First-principles data

| formula | symmetry | system | method | remark | magnetic moment per atom [Bohr magnetons per atom] | measured |
|---|---|---|---|---|---|---|
| RuRh | Pm-3m | - | HSE12 | - | 2.13 | - |
| Ni5Co | P4/mmm | uniaxial [110] strain of +1.6% | DFT (LDA) | - | 0.78 | - |
| Ag4CoFePd6 | I4/mmm | - | DFT (LDA) | not the ground state | 0.50 | - |
| VGaF6 | R-3 | +1.5% biaxial strain in the (0001) plane | LDA+U | - | 0.25 | - |
| manganese thiogallate | I-4 | - | DFT (r2SCAN) | - | 0.71 | - |
| FePd2Pt | Fmmm | - | DFT-PBEsol | - | 1.01 | - |
| AlTiRu | I4mm | +6.75% shear, axes [110] and [001] | PBEsol+SOC | - | 0.21 | - |
| Li3CoO4 | Cmmm | on the lattice of Li3IrO4 | HISS | - | 0.25 | - |
| AlNi2Pd | P4/mmm | 7.5 GPa | DFT (LDA) | - | 0.00 | - |
| Y3Fe2Mg | P4/mmm | - | optB88-vdW+SOC | doubtful | 0.00 | - |
| MgMnSe2 | Cm | - | DFT (r2SCAN) | not the ground state | 1.25 | - |
| iron palladium | I4_1/amd | +0.5% (001) biaxial strain | DFT (LDA) | - | 1.56 | unstrained FePd (alloy, Fm-3m): saturation moment per atom 1.685 μB (magnetic induction) |